First-principles data

We ran r2SCAN+D3(BJ) on In4Ga3P7 (R3m) and found that its computed E_g is 0.91 eV.
We ran GLLB-SC on tetragonal perovskite lead titanate (uniaxially strained by -1.5% along [001]) and found that its computed E_g is 3.39 eV.
We ran DFT (LDA) on Ge₂As₂Te₅ (P3̄m1) (+3% equibiaxial strain in (0001)) (remark: doubtful: the gap is so narrow that the bands may be crossed or inverted) and found that its computed E_g is 0.09 eV.
When CdIn₂Se₂Te₂ (C2) (uniaxially strained by +3% along [100]) is calculated with mBJ, the computed E_g is 1.61 eV.
We ran DFT-PBE on Sc₂InAlN₄ (Pmmm) (+0.75% equibiaxial strain in (001)) and found that its computed E_g is 0.92 eV.
When Sr2RuFeO6 (P4/mmm) is calculated with HSEsol, the computed E_g is 0.00 eV.
We ran DFT-PBE on double perovskite Cs2AgInF6 (Fm-3m) and found that its computed E_g is 2.18 eV.
Experimentally, Ga0.6In0.4As (alloy, F-43m) has a band gap of 0.9 eV (polycrystal, direct, n-type, extrapolated to 0 K, optical absorption). When In₂Ga₃As₅ (R3m) is calculated with DFT-r2SCAN, the computed E_g is 0.22 eV.
Experiment gives SiO2 (quartz, P3121) a band gap of 9.0 eV (approximate). When silica (SiO₂) (C222₁) is calculated with DFT-PBEsol, the computed E_g is 5.71 eV.
When WMoS₃Te (P3m1) (-1.5% equibiaxial strain in (0001)) is calculated with PBE+D3(BJ), the computed E_g is 0.55 eV.
We ran WC on beryllium chloride (BeCl₂) (P3̄m1) (uniaxially strained by -0.8% along [11̄00]) and found that its computed E_g is 5.66 eV.
Experimentally, unstrained PtNiSi (P-62m) has a band gap of 0 eV (metallic, no gap). When PtNiSi (F4̄3m) (-1.5% equibiaxial strain in (110)) is calculated with DFT-PBE, the computed E_g is 0.00 eV.
In the lab, MgSnO3 (phase not stated) shows an optical gap of 3.38 eV (film, direct allowed, spray-deposited from 1:1 Mg:Sn solution, annealed at 500 C, Tauc plot). When ilmenite-type magnesium metastannate (R3̄) is calculated with r2SCANh, the computed E_g is 4.03 eV.
When InGa5Al2Se8 (P3m1) is calculated with HSE06@PBE, the computed E_g is 1.59 eV.
We ran HSE06@PBE on sodium sulfide (Na₂S) (P6₃/mmc) (pressure: 4 GPa) and found that its computed E_g is 3.03 eV.
We ran HSE06@PBE on sodium magnesium fluoride (NaMgF₃) (Pnma) and found that its computed E_g is 9.24 eV.
Measurements on ZnSnO3 (phase not stated) find a band gap of 3.5 eV (1e+20 carriers per cm³). We ran DFT-PBEsol on ZnSnO3 (R32) (-1% biaxial strain in the (0001) plane) and found that its computed E_g is 1.13 eV.
When Ti₃PdSi₄ (Pm) (+2% equibiaxial strain in (001)) is calculated with DFT-PBEsol, the computed E_g is 0.00 eV.
When PbO (litharge (α, tetragonal), P4/nmm) is measured, the band gap is 1.9 eV. When lead(II) oxide (PbO) (Pmn2₁) is calculated with optB86b-vdW, the computed E_g is 1.69 eV.
We ran rSCAN on RhSn (P213) (+0.5% uniaxial strain along [110]) and found that its computed E_g is 0.00 eV.
When ThCu₂Ge₂ (I4/mmm) is calculated with DFT-r2SCAN, the computed E_g is 0.00 eV.
When YCuCoP2 (I-4m2) (-4.5% uniaxial strain along [001], other dimensions held) is calculated with DFT-PBE, the computed E_g is 0.00 eV.
We ran DFT (LDA) on a two-dimensional structure of BiAsSeTe₂ and found that its computed E_g is 0.42 eV.
When La₂ScAlO₆ (P4/mmm) is calculated with PBE0, the computed E_g is 5.10 eV.